First-principles data

When zirconium titanate [P-4m2] is calculated with HSE06, the theoretical minimum vertical band gap is 4.016 eV. Experimentally, ZrTiO4 (alloy, Pbcn) has a band gap of 3.65 eV (diffuse reflectance at room temperature).
We ran B3LYP on SnS2 [P42/nmc] and found that its theoretical minimum vertical band gap is 2.273 eV. Experiment gives SnS2 (P-3m1) a smallest direct gap of 2.88 eV (optical measurement).
When the potassium indium chloride K₃InCl₆ [Fm-3m] (3 GPa) is calculated with HSE06@PBE, the theoretical minimum vertical band gap is 5.548 eV.
When the zirconium platinum sulfide ZrPtS₄ [P2/m] (ε_biax = -0.75% in the (100) plane) is calculated with rev-vdW-DF2, the theoretical minimum vertical band gap is 0.797 eV.
When B1 indium nitride is calculated with r²SCAN+rVV10, the theoretical minimum vertical band gap is 1.340 eV. Experimentally, InN (P63mc) has a band gap of 0.7 eV (photoluminescence).
When TiGe₃O₈ [Immm] (with the lattice vectors of SiGe₃O₈) is calculated with LDA, the theoretical minimum vertical band gap is 1.769 eV.
We ran revPBE on ruthenium diarsenide [Pnnm] (with the lattice vectors of FeAs₂) and found that its theoretical minimum vertical band gap is 0.959 eV.
When the lanthanum copper indium oxide LaCu₂InO₄ [C2/m] (ε_biax = +1% in the (001) plane) is calculated with HSE03, the theoretical minimum vertical band gap is 2.077 eV.